Simulation summary

When LiBePO4 [R3] is calculated with DFT-r2SCAN, the enthalpy of formation is -2.70 eV atom⁻¹.
When ZnAl2B2ON4 [P2_1] is calculated with DFT-r2SCAN, the mass density is 3.67 g/cc, the energy relative to competing phases is 124 meV per atom and the E_coh is 5.73 eV atom⁻¹.
When NaSmAu5Al6 [I4mm] is calculated with DFT-r2SCAN (remark: 4f moments left out), the net spin moment is 0.00 Bohr magnetons per atom.
We ran r2SCAN+U+rVV10 on Mg4Co8Si16O39(CN)F9 [P1] and found that its mass density is 2.84 g/cc and its energy relative to competing phases is 53 meV per atom.
When K2Nb4O11 [P1] is calculated with DFT-PBEsol, the incompressibility is 138 GPa.
When Bi2GeS5 [P-1] is calculated with r2SCAN+rVV10, the enthalpy of formation is -0.36 eV atom⁻¹.
When Hf5MnSb2 [I4/mcm] is calculated with DFT-r2SCAN, the calculated band-gap energy is 0.00 eV.
We ran r2SCAN+rVV10 on RuInAs2 [P2_1/c] and found that its mass density is 7.97 g/cc, its energy relative to competing phases is 78 meV per atom, its E_coh is 4.19 eV atom⁻¹ and its density of states at the Fermi level is 0.14 per eV per atom.
When MnScVO5 [C2/c] is calculated with r2SCAN+U, the largest altermagnetic band splitting is 0.38 eV, the average altermagnetic (AM) splitting of opposite-spin bands is 0.110 eV and the stabilization energy of the best altermagnetic state over the best non-altermagnetic state is 0.3 meV per magnetic atom.
We ran DFT-r2SCAN on Mn3As [Pm-3n] and found that its elastic shear modulus is 48 GPa and its Young modulus is 115 GPa.
In experiments on CuFeO2 (R-3m), the formation enthalpy is -512.9 kJ/mol (298 K, Kubaschewski's thermochemical tables). When CuFeO2 [I4_1/amd] is calculated with r2SCAN+U, the enthalpy of formation is -1.11 eV atom⁻¹.
We ran diffusion Monte Carlo on cohesion (with LDA's fixed nodes, against r2SCAN) on Al2(CN2)3 [R-3c] and found that its ΔE_coh (DMC − DFT) is -0.03 eV atom⁻¹.